Simulation summary

Within r²SCAN, the (112) surface plane of MoSi2-type HfPd₂ is found to have a surface energy of 1.81 J/m². the GaN(10−10) slab with 1 extra O and 3 extra H (model 216417) was studied in r²SCAN, where its energy from the start equals -0.17 eV. Within PBEsol interface line-up with HSE06 oxide band edges, TiC electrode on a HfO₂/SiO₂ bilayer (2.1 nm/0.5 nm) with the oxygen plane missing 3 of its atoms, the contact plane missing 4 and the second plane containing 3 nitrogen is found to have an effective work function of 4.68 eV. Within r²SCAN+rVV10, trigonal CoCl₂ [P-3m1] is found to have a volume of 20.4 Å³ per atom. Measurements on CoCl2 (R-3m) find a volume of 21.09 Å³/atom (diffraction). alpha-Hg3S2Cl2 [I213] was studied in r²SCAN+rVV10, where its volume equals 25.5 Å³ per atom. When it is measured, the volume is 25.52 Å³/atom (diffraction). Within r²SCAN+rVV10, monoclinic NaMgScBr₆ [C2] is found to have a density of 3.74 g/cm³, an energy above competing phases of 8 meV/atom and a cohesive energy of 3.61 eV/atom. The (100) surface plane of tetragonal NdVO₄ was studied in r²SCAN (remark: 4f levels left out), where its ionization potential equals 7.39 eV. Within r²SCAN+D4, hexagonal BN [P-6m2] is found to have a volume of 8.9 Å³ per atom. When BN (F-43m) is measured, the volume is 5.91 Å³/atom (diffraction). rock-salt YSb was studied in GGA-PBE, where its density equals 5.86 g/cm³, its energy above competing phases equals -227 meV/atom, its cohesive energy equals 4.62 eV/atom and its states at Fermi level equals 0.14 per eV per atom. In the lab, it shows a density of 5.97 g/cm³ (298 K) and a cohesive energy of 911 kJ/mol (heats of formation). Within HSE06 defect energies with mass action, a crystal of WS₂ grown at anion share 0.8 and a temperature of 1100 °C, with niobium doping of 10^20.5 per cm³ is found to have a log10 of the holes per cm³ of 20.50, a log10 of the solubility per cm³ of 20.66 and a supersaturation of -0.111 eV. The (105) surface of TbRh2Si2 [I4/mmm] was studied in r²SCAN, where its surface energy equals 1.81 J/m². Within r²SCAN, monoclinic K₃AlS₃ [C2/m] is found to have a density of 2.00 g/cm³, an energy above competing phases of -81 meV/atom and a cohesive energy of 3.64 eV/atom.